Computed values

- RbScO2 in R-3m: HSE06 hybrid DFT calculated minimum vertical gap between the valence and conduction bands 5.32 eV
- Lu2O2Te in I4/mmm: HSE06 hybrid DFT calculated minimum vertical gap between the valence and conduction bands 2.91 eV
- RbNaPdH2 in Cmcm: HSE06 hybrid DFT calculated minimum vertical gap between the valence and conduction bands 0.55 eV
- K3InP2 in Ibam: HSEsol calculated minimum vertical gap between the valence and conduction bands 1.55 eV, volumetric mass density 2.65 g/cm^3, formation energy with respect to competing phases -28 meV per atom [lab value: density 2.58 g/cm³ (orthorhombic, X-ray density)]
- ordered Hg0.5Cd0.5S in P3m1: HSE06 hybrid DFT calculated minimum vertical gap between the valence and conduction bands 1.15 eV
- CoMnO3 in R-3: r2SCAN+U calculated minimum vertical gap between the valence and conduction bands 1.54 eV
- Mg3BeS4 in P-43m: HSE06 hybrid DFT calculated minimum vertical gap between the valence and conduction bands 4.63 eV, volumetric mass density 2.14 g/cm^3, formation energy with respect to competing phases 72 meV per atom
- cesium hexafluorovanadate(V) (CsVF6) in R-3: r2SCAN+U calculated minimum vertical gap between the valence and conduction bands 3.78 eV
- AgGeI3 in P3m1: HSE06 hybrid DFT calculated minimum vertical gap between the valence and conduction bands 1.19 eV
- lutetium oxysulphide (Lu2O2S) in P-3m1: HSE06 hybrid DFT calculated minimum vertical gap between the valence and conduction bands 4.24 eV [lab value: band gap 4.48 eV (powder, diffuse reflectance)]
- Rb3GdF6 in P2_1/c: DFT (PBE) calculated minimum vertical gap between the valence and conduction bands 5.34 eV
- P4S3Cl2 in P21/m: r2SCAN+D4 calculated minimum vertical gap between the valence and conduction bands 2.82 eV